Computed values

Sr3VN3 [Cmcm] (on the lattice of Sr3NbN3) was studied in HSE06 hybrid DFT, where its calculated smallest direct gap equals 2.010 eV.

ordered Mg₀.₂Zn₀.₈O [Immm] was studied in DFT (PBEsol), where its calculated smallest direct gap equals 1.316 eV. In experiments on Mg0.2Zn0.8O (alloy, Fm-3m), the smallest direct gap is 4.73 eV (film, abstract says band gap).

the zinc gallium tin antimonide ZnGaSnSb₃ [Imm2] was studied in HSE06 hybrid DFT (remark: doubtful), where its calculated smallest direct gap equals 0.215 eV.

Mg2Hg3Te5 [I-4m2] was studied in CAM-B3LYP (remark: doubtful: the k-mesh, or the interpolation on it, may be too coarse), where its calculated smallest direct gap equals 4.051 eV.

Within DFT (PBEsol), RbIBr [Cm] is found to have a calculated smallest direct gap of 1.423 eV.

Hg2MgZn3S6 [Pm] was studied in GLLB-SC, where its calculated smallest direct gap equals 1.907 eV.

Within DFT-LDA, PbGe₂Cl₆ [C2/m] (-3% uniaxial strain along [100]) is found to have a calculated smallest direct gap of 2.543 eV.

the scandium titanium tantalum oxide ScTiTaO₆ [P3̄1c] was studied in r2SCAN meta-GGA, where its calculated smallest direct gap equals 3.574 eV.

Within DD-r2SCANH, AuCl3 [P21/c] (at 8 GPa) is found to have a calculated smallest direct gap of 1.998 eV.

Within r2SCAN+D3(BJ), ordered AlSe₀.₅S₀.₅ [P2₁/m] (on the lattice of Ga2SeS) is found to have a calculated smallest direct gap of 2.216 eV.

Within AM05, wolframite-type InVO4 [P2/c] (+1.6% biaxial strain in the (001) plane) is found to have a calculated smallest direct gap of 1.643 eV.

Within GW (G0W0@HSE06), CCl₂F₂ [Fdd2] is found to have a calculated smallest direct gap of 10.44 eV.